Computed values

| Crystal | Space group | Case | experiment | Functional | Remark | Result |
|---|---|---|---|---|---|---|
| orthorhombic Hf3Nb | No. 25 | - | - | DFT (PBEsol) | - | density of states within about 0.2 eV of the Fermi level 0.937 states/eV per atom; mean Fermi velocity 3.487 10⁵ m/s |
| WC-type NbN | - | (0001)-plane biaxial strain: -0.5% | - | LDA+SOC | - | density of states within about 0.2 eV of the Fermi level 0.117 states/eV per atom |
| cubic Ti3AlB | No. 221 | uniaxial [110] strain of -1.2% | - | WC | - | density of states within about 0.2 eV of the Fermi level 0.612 states/eV per atom |
| Ru5Ir | R32 | -3% uniaxial strain along [11-20], other dimensions held | - | vdW-DF-C09 | - | density of states within about 0.2 eV of the Fermi level 0.801 states/eV per atom; energy relative to the unstrained cell 25.71 meV/atom; uniaxial stress, positive in tension -21.59 GPa |
| rhombohedral Hf4ZrCN4 | No. 160 | - | - | DFT (PBE) | - | density of states within about 0.2 eV of the Fermi level 0.313 states/eV per atom |
| LaCrGe3 | P63/mmc | - | ordered moment 1.4 μB (hexagonal perovskite, for Cr, 5 K, neutron powder diffraction) | DFT (PBEsol) | - | density of states within about 0.2 eV of the Fermi level 0.346 states/eV per atom; spin polarisation near the Fermi level -57.32 %; largest spin moment on one atom 1.326 μB |
| hexagonal InVS2Se2 | No. 187 | - | - | PBE+D3(BJ) | - | density of states within about 0.2 eV of the Fermi level 0.645 states/eV per atom; spin polarisation near the Fermi level -36.89 %; largest spin moment on one atom 0.620 μB |
| bct Sn | No. 139 | - | - | DFT (PBEsol) | - | density of states within about 0.2 eV of the Fermi level 0.555 states/eV per atom; mean Fermi velocity 15.14 10⁵ m/s |
| Ag5NI2 | R-3m | - | - | DFT (PBEsol) | - | density of states within about 0.2 eV of the Fermi level 0.192 states/eV per atom |
| MoCoSi | P-62m | -1.5% uniaxial strain along [11-20] | - | r2SCAN meta-GGA | - | density of states within about 0.2 eV of the Fermi level 0.955 states/eV per atom |
| rhombohedral V5CN4 | No. 166 | (11-20)-plane biaxial strain: +2% | - | r2SCAN meta-GGA | - | density of states within about 0.2 eV of the Fermi level 0.760 states/eV per atom; energy relative to the unstrained cell 13.30 meV/atom; mean in-plane stress, positive in tension 11.78 GPa |
| orthorhombic NbMoTiVSi4 | No. 25 | (010)-plane biaxial strain: -2.4% | - | DFT (PBEsol) | - | density of states within about 0.2 eV of the Fermi level 0.549 states/eV per atom; energy relative to the unstrained cell 13.11 meV/atom; mean in-plane stress, positive in tension -6.295 GPa |
| rhombohedral HfNbCN | No. 160 | - | - | WC | - | density of states within about 0.2 eV of the Fermi level 0.337 states/eV per atom; mean Fermi velocity 6.661 10⁵ m/s |
| Ga3Li | Pm-3m | -1.6% biaxial strain in the (111) plane | - | DFT (PBE) | - | density of states within about 0.2 eV of the Fermi level 0.369 states/eV per atom; energy relative to the unstrained cell 1.682 meV/atom; mean in-plane stress, positive in tension -1.269 GPa |
| Na6CTe | Pmmm | - | - | WC | - | density of states within about 0.2 eV of the Fermi level 0.258 states/eV per atom |
| hexagonal In3Sr | No. 194 | - | - | DFT (PBEsol) | - | density of states within about 0.2 eV of the Fermi level 0.597 states/eV per atom |
| orthorhombic WTeO3Se3 | No. 35 | at 4 GPa | - | r²SCAN+rVV10 | - | density of states within about 0.2 eV of the Fermi level 0.353 states/eV per atom |
| TaNbN2 | Pmmn | - | - | optB88-vdW | - | density of states within about 0.2 eV of the Fermi level 0.430 states/eV per atom |
| tetragonal Y2PCl3 | No. 123 | (100)-plane biaxial strain: -1.5% | - | DFT (PBEsol) | - | density of states within about 0.2 eV of the Fermi level 0.234 states/eV per atom; energy relative to the unstrained cell 7.550 meV/atom; mean in-plane stress, positive in tension -2.825 GPa |
| monoclinic TiIr2PtSi4 | No. 6 | ε = -3% along [010], all other strain components zero | - | r2SCAN meta-GGA | - | density of states within about 0.2 eV of the Fermi level 0.444 states/eV per atom; energy relative to the unstrained cell 11.82 meV/atom; uniaxial stress, positive in tension -8.273 GPa |
| rhombohedral VTaSi2 | No. 166 | - | - | TPSS | - | density of states within about 0.2 eV of the Fermi level 0.795 states/eV per atom; mean Fermi velocity 3.549 10⁵ m/s |
| orthorhombic PtPdSi2 | No. 31 | - | - | DFT-LDA | - | density of states within about 0.2 eV of the Fermi level 0.244 states/eV per atom |
| tetragonal GeBiGaS4 | No. 119 | - | - | DFT (PBEsol) | doubtful | density of states within about 0.2 eV of the Fermi level 0.102 states/eV per atom |
| RuCoAl2 | I4/mmm | - | - | revPBE | - | density of states within about 0.2 eV of the Fermi level 0.503 states/eV per atom |
| NiAs-type TiTe | - | - | - | DFT (PBEsol) | - | density of states within about 0.2 eV of the Fermi level 0.634 states/eV per atom |
| tetragonal HfNbRu2Mo4 | No. 123 | - | - | AM05 | - | density of states within about 0.2 eV of the Fermi level 1.100 states/eV per atom |
| trigonal MoNb2N3 | No. 164 | - | - | DFT (PBEsol) | - | density of states within about 0.2 eV of the Fermi level 0.544 states/eV per atom |
| fluorite-type PtGa2 | Fm-3m | - | - | r2SCAN meta-GGA | - | density of states within about 0.2 eV of the Fermi level 0.351 states/eV per atom; mean Fermi velocity 11.45 10⁵ m/s |
| β-MnO2 | No. 136 | [100], [001] shear strain component = +2.25% | unstrained MnO2 (P42/mnm): ordered moment 2.34 μB (for Mn) | DFT (PBEsol) | - | density of states within about 0.2 eV of the Fermi level 0.247 states/eV per atom; largest spin moment on one atom 2.421 μB; energy relative to the unstrained cell 2.199 meV/atom; shear stress 3.461 GPa |
| trigonal SnMoS3Se | No. 156 | - | - | r2SCAN meta-GGA | doubtful | density of states within about 0.2 eV of the Fermi level 0.176 states/eV per atom |
| trigonal WMo3N4 | No. 164 | (0001)-plane biaxial strain: +4.5% | - | PW91 | - | density of states within about 0.2 eV of the Fermi level 0.443 states/eV per atom |
| tetragonal Ba2TaSnO6 | No. 123 | - | - | DFT-LDA | doubtful | density of states within about 0.2 eV of the Fermi level 0.084 states/eV per atom |